{"compound": "beta-InSe", "system": "In-on-Se antisite defect (InSe)", "method": "the study of a defect in DD-RSH-CAM (with r2SCAN+rVV10's lattice and size correction)", "defect's donor level by DD-RSH-CAM, below the conduction-band bottom [eV]": 0.45, "defect's acceptor level by DD-RSH-CAM, above the valence-band top [eV]": 1.44, "defect's deepest level by DD-RSH-CAM, from the nearer band edge [eV]": 0.45}
{"compound": "MgGa2SiN4", "space_group": "Pmn21", "method": "a hybrid's calculation of manganese's light (HSE06 ΔSCF on r2SCAN+U's structure, scaled to measurement)", "energy of Mn²⁺'s emission [eV]": 2.104}
{"compound": "CrB-type NdGa", "method": "DFT-PBEsol", "density [g/cm³]": 7.04, "energy above competing phases [meV/atom]": -13, "states at Fermi level [per eV per atom]": 0.92}
{"compound": "cubic YRh3C", "space_group": "Pm-3m", "system": "(100) face", "method": "DFT-r2SCAN", "remark": "on the YRh side of (100), next to Rh", "energy of H2's fragments side by side in r2SCAN [eV]": -1.86}
{"compound": "cubic MnCo7Pd24", "space_group": "Pm-3m", "method": "DFT-r2SCAN", "magnetic moment [μB/atom]": 0.9}
{"compound": "hexagonal HoMgGe", "space_group": "P-62m", "method": "DFT (LDA)", "repulsion by spin fluctuations μₛ": 0.47}
{"compound": "AlTi2O5", "space_group": "Cmcm", "method": "r2SCAN+rVV10", "remark": "the magnetic order is undecided", "magnetic moment [μB/atom]": 0.1}
{"compound": "tetragonal Zr2TcSi2", "space_group": "P4/mbm", "system": "(211) face", "method": "DFT-r2SCAN", "surface energy [J/m2]": 2.0}
{"compound": "monoclinic TlAlI4", "space_group": "P2_1/c", "method": "DFT-HSE06", "theoretical least direct gap [eV]": 4.35, "theoretical band gap with spin-orbit coupling [eV]": 3.65}
{"compound": "orthorhombic K2TeS3", "space_group": "Pnma", "experiment": "K2TeS3 (P21/c): volume 31.75 Å³/atom (293 K, diffraction)", "method": "r2SCAN+rVV10", "volume [Å³/atom]": 28}
{"compound": "cubic Ni2ZnSb", "space_group": "Fm-3m", "system": "(111) face, spin-restricted", "method": "DFT-r2SCAN", "work function [eV]": 4.8}
{"compound": "9R-BaMnO3", "space_group": "R-3m", "experiment": "volume 12.93 Å³/atom (diffraction)", "method": "r2SCAN+U", "volume [Å³/atom]": 13}
{"compound": "monoclinic Al3BN4", "space_group": "Cm", "system": "(010) face", "method": "DFT-r2SCAN", "ionization potential [eV]": 5.5}
{"compound": "Dy2Cu12Ga5", "space_group": "R-3m", "method": "DFT-r2SCAN", "volume [Å³/atom]": 14}
{"compound": "monoclinic CePd2Sn2", "space_group": "P2_1/m", "system": "(10-1) face", "method": "DFT-r2SCAN", "remark": "perhaps lowered by a distortion", "surface energy [J/m2]": 1.0}
{"compound": "rhombohedral Ca2AsI", "space_group": "R-3m", "system": "(10-14) face", "method": "DFT-r2SCAN", "surface energy [J/m2]": 0.4}
{"compound": "orthorhombic ZrCoAs", "space_group": "Pnma", "method": "DFT-r2SCAN", "theoretical band gap [eV]": 0.0}
{"compound": "YPdIn", "space_group": "P-62m", "system": "(30-32) surface", "method": "DFT-r2SCAN", "surface energy [J/m2]": 1.2}
{"compound": "orthorhombic Nb2N3", "space_group": "Pnma", "system": "(101) face", "method": "DFT-r2SCAN", "surface energy [J/m2]": 1.7}
{"compound": "orthorhombic Th3GeTe2", "space_group": "Fddd", "method": "r2SCAN+rVV10", "bulk modulus [GPa]": 83}
{"compound": "tetragonal NbIr", "space_group": "P4/mmm", "system": "(101) face", "method": "RPBE", "adsorption energy of C by RPBE [eV]": 1.71}
{"compound": "10H-SiC", "space_group": "P3m1", "system": "Be at an interstitial site (Be(i))", "method": "the study of a defect (r2SCAN, against HSE06's band edges)", "defect's formation energy in mid-gap, under the growth that favours it [eV]": 2.03, "interstitial's formation energy in mid-gap, from its element [eV]": 1.90}
{"compound": "tetragonal MgGa2SnAs4", "space_group": "I-4", "method": "r2SCAN+rVV10", "theoretical band gap [eV]": 0.6}
{"compound": "monoclinic InGa3O6", "space_group": "Cm", "method": "DFT-r2SCAN", "formation energy [eV/atom]": -2.0}